{"compound": "Ga2GeV12S24", "space_group": "#44", "method": "r2SCAN", "volume per atom [Å³ per atom]": 17.7}
{"compound": "Dy3AlC", "space_group": "#221", "method": "r2SCAN", "volume per atom [Å³ per atom]": 23.1}
{"compound": "In4GaSn", "space_group": "#123", "method": "r2SCAN", "volume per atom [Å³ per atom]": 25.2}
{"compound": "RbNiNp2S4", "space_group": "#63", "method": "r2SCAN", "volume per atom [Å³ per atom]": 24.0}
{"compound": "Ba2In3Al5", "space_group": "#115", "method": "r2SCAN", "volume per atom [Å³ per atom]": 26.0}
{"compound": "Zr2TaC3", "space_group": "#62", "method": "r2SCAN", "volume per atom [Å³ per atom]": 12.3}
{"compound": "Rh5Ga2Si", "space_group": "#55", "method": "r2SCAN", "volume per atom [Å³ per atom]": 13.4}
{"compound": "Y3Ni8Pd", "space_group": "#160", "method": "r2SCAN", "volume per atom [Å³ per atom]": 14.3}
{"compound": "RbLiTlSe2", "space_group": "#12", "method": "r2SCAN+rVV10", "volume per atom [Å³ per atom]": 31.3}
{"compound": "Ag2Cu2TeO6", "space_group": "#12", "method": "r2SCAN", "volume per atom [Å³ per atom]": 13.7}
{"compound": "Ca2Ir3Ge", "space_group": "#166", "method": "r2SCAN", "volume per atom [Å³ per atom]": 17.7}
{"compound": "Sr2PaN3", "space_group": "#70", "method": "r2SCAN", "volume per atom [Å³ per atom]": 17.3}
{"compound": "La2Cu2I", "space_group": "#187", "method": "r2SCAN+rVV10", "volume per atom [Å³ per atom]": 27.1}
{"compound": "PbIn2UBr8", "space_group": "#2", "method": "r2SCAN+U", "volume per atom [Å³ per atom]": 38.9}
{"compound": "Ac6CdSi2S14", "space_group": "#143", "method": "r2SCAN+rVV10", "volume per atom [Å³ per atom]": 25.3}
{"compound": "SrCo3B2", "space_group": "#191", "method": "r2SCAN", "volume per atom [Å³ per atom]": 11.1}
{"compound": "MgMn3O(PO4)3", "space_group": "#11", "method": "r2SCAN+U", "volume per atom [Å³ per atom]": 11.1}
{"compound": "LiHgVO4", "space_group": "#113", "method": "r2SCAN+rVV10", "volume per atom [Å³ per atom]": 13.5}
{"compound": "LiBi2PdO6", "space_group": "#146", "method": "r2SCAN", "volume per atom [Å³ per atom]": 12.5}
{"compound": "Sb3O(PO4)3", "space_group": "#11", "method": "r2SCAN", "volume per atom [Å³ per atom]": 15.6}
{"compound": "Ce5SmN6", "space_group": "#12", "method": "r2SCAN", "volume per atom [Å³ per atom]": 16.3}
{"compound": "YCrPoO6", "space_group": "#163", "method": "r2SCAN", "volume per atom [Å³ per atom]": 12.9}
{"compound": "Sr5Ti2N6", "space_group": "#15", "method": "r2SCAN", "volume per atom [Å³ per atom]": 18.5}
{"compound": "C10H13CuN3O6", "space_group": "P-1", "method": "r2SCAN+rVV10", "volume per atom [Å³ per atom]": 8.8}
{"compound": "CsUWO6", "space_group": "#74", "method": "r2SCAN+U", "volume per atom [Å³ per atom]": 17.5}
{"compound": "Tc3Pd", "space_group": "#194", "method": "r2SCAN", "volume per atom [Å³ per atom]": 14.3}
{"compound": "Ti2NiAl", "space_group": "I4/mmm", "method": "r2SCAN", "volume per atom [Å³ per atom]": 14.6}
{"compound": "ErCo(CN)6", "space_group": "#194", "method": "r2SCAN", "volume per atom [Å³ per atom]": 21.7}
{"compound": "SmRu2", "space_group": "#194", "expt.": "SmRu2 (Fd-3m): volume 18.03 Å³/atom (diffraction)", "method": "r2SCAN", "volume per atom [Å³ per atom]": 18.1}
{"compound": "RaNb2O6", "space_group": "#14", "method": "r2SCAN", "volume per atom [Å³ per atom]": 14.4}
{"compound": "SrBSe3", "space_group": "P21/c", "method": "r2SCAN+rVV10", "volume per atom [Å³ per atom]": 25.2}
{"compound": "ZrNb2Ru3", "space_group": "#123", "method": "r2SCAN", "volume per atom [Å³ per atom]": 16.3}